Computed values

1. Sc2Co12Si7 (space group P-6): DFT (r2SCAN) K0 188 GPa
2. BaCaSi (space group Pnma): DFT (r2SCAN) K0 33 GPa
3. Ca6ZrSe8 (space group Fm-3m): r2SCAN+rVV10 K0 48 GPa
4. Pt15ZnSi8 (space group I-4m2): DFT (r2SCAN) K0 214 GPa
5. Mn5Fe2 (space group C2/c): DFT (r2SCAN) K0 92 GPa
6. CdO (space group Fm-3m): DFT (r2SCAN) K0 149 GPa [expt.: bulk modulus 150 GPa (powder, high-pressure X-ray diffraction)]
7. Y4Zn3In (space group Im-3m): DFT (r2SCAN) K0 65 GPa
8. AgZnGaSe3 (space group C2221): DFT (r2SCAN) K0 60 GPa
9. Ga4Bi3As (space group I-42m): r2SCAN+rVV10 K0 50 GPa
10. Sc2Ir2O7 (space group Fd-3m): DFT (r2SCAN) K0 228 GPa
11. In5Bi3 (space group I4/mcm): r2SCAN+rVV10 K0 48 GPa
12. Sr3InAs3 (space group Cmce): DFT (r2SCAN) K0 43 GPa